{"compound": "InAs", "space_group": "P42/mnm", "measured": "InAs (phase not stated): band gap 0.36 eV (300 K, thermal band gap)", "method": "B1WC", "remark": "doubtful: the run may have ended in a false, metastable or unconverged electronic or spin state", "calculated band gap [eV]": 0.00}
{"compound": "Al2WMo", "space_group": "P4mm", "method": "HSE06 hybrid DFT", "calculated band gap [eV]": 0.00}
{"compound": "ZnTe", "space_group": "R3m", "measured": "ZnTe (F-43m): band gap 2.26 eV (298 K)", "method": "DFT (PBEsol)", "calculated band gap [eV]": 1.26}
{"compound": "FeAl2", "space_group": "Fddd", "method": "PBEsol+SOC", "calculated band gap [eV]": 0.15}
{"compound": "In2TeS4", "space_group": "C2/m", "system": "-1.5% biaxial strain in the (001) plane", "method": "RS-DDH", "calculated band gap [eV]": 1.90}
{"compound": "MnGa2S4", "space_group": "P-3m1", "measured": "MnGa2S4 (I-4): band gap 3.47 eV (single crystal, in the basal plane, spectroscopic ellipsometry)", "method": "TASK", "remark": "not the ground state", "calculated band gap [eV]": 1.07}
{"compound": "B5N4P", "space_group": "I-4", "system": "+2.4% uniaxial strain parallel to [001]", "method": "r2SCAN meta-GGA", "calculated band gap [eV]": 3.31}
{"compound": "AuPd2Zn", "space_group": "P4/mmm", "method": "HSE06 hybrid DFT", "remark": "doubtful: it relaxed to a cell whose proportions differ from the given one's by over 8%", "calculated band gap [eV]": 0.00}
{"compound": "Ta3Pb", "space_group": "Cmcm", "measured": "Ta3Pb (Pm-3n): band gap 0 eV (a metal, no gap)", "method": "HISS", "calculated band gap [eV]": 0.00}
{"compound": "Ta2GaSi", "space_group": "R3m", "method": "HSE06 hybrid DFT", "calculated band gap [eV]": 0.00}
{"compound": "GeBi4Te7", "space_group": "P-3m1", "measured": "band gap 0.22 eV (0 K, intrinsic conductivity against temperature)", "method": "BEEF-vdW", "calculated band gap [eV]": 0.68}
{"compound": "Au2TiAl", "space_group": "Fm-3m", "method": "DFT-LDA", "calculated band gap [eV]": 0.00}
{"compound": "SrInAlTe4", "space_group": "P4/nbm", "system": "with the lattice vectors of BaInAlTe4", "method": "r2SCAN meta-GGA", "calculated band gap [eV]": 1.29}
{"compound": "Ga3As2Sb", "space_group": "P3m1", "system": "with the lattice vectors of Al3As2Sb", "method": "WC", "calculated band gap [eV]": 0.00}
{"compound": "InAl4As2Sb3", "space_group": "Cm", "system": "-2% uniaxial strain parallel to [010]", "method": "r2SCAN meta-GGA", "calculated band gap [eV]": 1.10}
{"compound": "Tl2ZnGeS4", "space_group": "I-42m", "method": "evGW0@PBEsol", "calculated band gap [eV]": 1.60}